DFT results

WMoN2 (space group No. 156), +1% uniaxial strain parallel to [11-20] by PBE -> calculated VBM–CBM gap 0.0 eV
Ag2AlGaSe4 (space group No. 82) by PBEsol -> atomic volume 24 Å³/atom
wurtzite HgTe (space group No. 186), wurtzite starting geometry by Stillinger-Weber (force field) -> K0 42 GPa; vs observed: HgTe (zincblende, F-43m): bulk modulus = 43 GPa
TiSn2Te6 (space group No. 164) by PBE+D3(BJ) -> average DOS within approximately ±0.2 eV of the Fermi level 0.567 states/eV per atom
RhPtCu6 (space group No. 187), biaxially strained by +2% in the (10-10) plane by WC -> average DOS within approximately ±0.2 eV of the Fermi level 0.586 states/eV per atom
AlSb by PBEsol -> polycrystalline shear modulus in the Voigt-Reuss-Hill approximation 29.09 GPa, modulus of elasticity (Hill average) 73.97 GPa, elastic constant C11 80.79 GPa, elastic constant C12 40.49 GPa, elastic constant C44 37.20 GPa; vs observed: shear modulus = 31.9 GPa, Young's modulus = 83 GPa (polycrystal, 298 K), C11 = 89.39 GPa (sphalerite, 300 K, ultrasonic wave propagation), C12 = 43 GPa, C44 = 41.55 GPa (sphalerite, 300 K, ultrasonic wave propagation)
CdZnS2 (space group No. 156) by HSE06@PBE -> calculated VBM–CBM gap 2.3 eV
MgZr2N3I (space group P4/mmm) by PBEsol (remark: without LO-TO splitting) -> top zone-centre optical mode 652 cm-1
SnSi4C5 (space group No. 156) by HSE06@PBE -> calculated VBM–CBM gap 1.7 eV
CoF2, sheet by PBEsol -> IP 5.9 eV
PbSe (space group No. 63) by rev-vdW-DF2 -> calculated VBM–CBM gap 0.7 eV; vs observed: PbSe (phase not stated): band gap = 0.27 eV (bulk)
CsCuO (space group No. 63) by LDA -> formation energy -1.2 eV per atom
Sn2SeTe (space group P4/mmm), on the lattice of Ge2SeTe by PBEsol -> calculated VBM–CBM gap 0.0 eV
ZnHgS2 (space group No. 115) by PBEsol -> atomic volume 22 Å³/atom
Sr3GeSe4 (space group No. 221) by PBEsol -> Poisson's ratio (Hill) 0.254, polycrystalline longitudinal elastic wave velocity vl 4.222 km s⁻¹, vt (polycrystal) 2.425 km s⁻¹, ΘD (elastic) 264.0 K
SrPbSn2O6 (space group I-42m) by MACE-MPA-0 (machine-learned potential) -> atomic volume 14 Å³/atom